compound, symmetry, system, functional, remark, atomic volume [A^3/atom], expt.
Ta5Rh4Co, P4/mmm, -, PET-OMat-S (machine-learned potential), -, 15.6, -
ringwoodite (magnesium orthosilicate), -, -, TPSS, -, 9.5, volume = 9.36 Å³/atom (diffraction)
lead iron tantalate (Pb2FeTaO6), "Pmm2, orthorhombic", +1% axial strain in the [001] direction, MACE-MPA-0 (machine-learned potential), not the ground state, 13.7, -
lithium hexafluorostannate (Li2SnF6), "P321, trigonal", -, PBEsol, -, 11.5, -